First-principles data

orthorhombic La3BiO7 in #63, Lu_{La} (7-fold site), substituted fraction x = 1/12 by mBEEF (remark: doubtful: it includes the strain energy of another functional's geometry) -> energy of substitution 0.19 eV
KLi2Sb, (010) slab, ~14 Å thick, indexed on the ordered crystal's axes, outermost Li replaced by In by WC -> ionisation energy 3.95 eV
Na4NpO5 in I4/m by MACE-MPA-0 (machine-learned potential) -> formation enthalpy -2.36 eV per atom; vs observed: formation enthalpy -2300 kJ/mol (298.15 K, solution calorimetry)
rhombohedral Sc4PtNi2Au (10-10) surface in #166, t_film = 3.9 Å by GGA-PBEsol -> density of states within about 0.2 eV of the Fermi energy 0.894 states/eV per atom
CoPtZn2 in Fm-3m, (110) surface, 8.3 Å film by GGA-PBEsol -> calculated energy band gap 0.00 eV
monoclinic CdSbTe2Cl in #12 by HSE -> mean Cd–neighbor distance (6 nearest neighbors) 2.908 Å
Ag2IrF6 in P-31m, Pb substituting for Ag, 16.7% Pb by HSE03 -> net μ_spin per cell 2 Bohr magnetons, largest atomic spin magnetic moment 0.415 Bohr magnetons
rhombohedral Y3Pd2Al7 in #166, Si_{Al} (6-fold site), 14.3% Si doping by r²SCAN (remark: doubtful: the average over energy may be far from the value at the Fermi level itself, and can even change the other way) -> density of states within about 0.4 eV of the Fermi energy 0.402 states/eV per atom
WRh2Co in Ama2, neutral Co-on-W antisite, 32-atom cell by GGA-PBEsol (remark: doubtful) -> net μ_spin per cell 9.322 Bohr magnetons
cubic IrRhZnGa (110) surface in #216, t_film = 4.2 Å by HSE -> density of states within about 0.2 eV of the Fermi energy 0.381 states/eV per atom
trigonal Au3Ag7Sn in #156, V_{Ag}[0] (next to 8 Ag, 2 Au and 1 Sn), 33-atom cell, μ_i = μ_i(pure element) by MACE-MPA-0 (machine-learned potential) -> ΔE_f 0.59 eV
monoclinic CaOBr in #12, two-dimensional crystal, 1 monolayer by MACE-MPA-0+D3(BJ) (machine-learned potential) -> cleavage energy E_cl 0.17 J/m^2